Simulation summary

Within r2SCAN meta-GGA, NaPd4Sb2 (space group R-3m) is found to have an average DOS within approximately ±0.2 eV of the Fermi level of 0.477 states/eV per atom.
CsCuCl2 (space group Cmcm) was studied in PET-OMat-S (machine-learned potential), where its average volume per atom equals 28.1 Å3/atom.
Within DFT (PBEsol), TeMoO6 (space group P4mm) is found to have a formation energy of -1.41 eV atom⁻¹.
YLuSi2O7 (space group C2) was studied in DFT (PBE), where its formation energy equals -3.27 eV atom⁻¹.
rock-salt SrS was studied in DFT (PBE), where its average volume per atom equals 27.8 Å3/atom. Measurements on it find a volume of 27.26 Å³/atom (diffraction).
Within PBE+D3(BJ), WSeS (space group P-6m2) (-1.2% biaxial strain in the (0001) plane) is found to have a perpendicular strain ε_⊥ along the (0001) normal of 0.422 %.
Pb4SSe3 (space group R-3m) (+1% uniaxial strain along [11-20]) was studied in DFT (PBEsol), where its average volume per atom equals 27.8 Å3/atom.
W3VSi8 (space group P2/m) was studied in MS2, where its average DOS within approximately ±0.4 eV of the Fermi level equals 0.239 states/eV per atom.
Ba3ZrSn2O9 (space group P4/mmm) was studied in rev-vdW-DF2, where its computed E_gap equals 1.40 eV.
Within DFT (PBEsol), CdMnSSe (space group R3m) is found to have a formation energy of -0.42 eV atom⁻¹.
Within HSE06 hybrid DFT, a free-standing 2D crystal of SnZrSe2Te2 is found to have a computed E_gap of 0.00 eV.
ZrSi5C2Ge4 (space group Cm) was studied in PET-OMat-S (machine-learned potential), where its bulk modulus B_0 equals 88 GPa.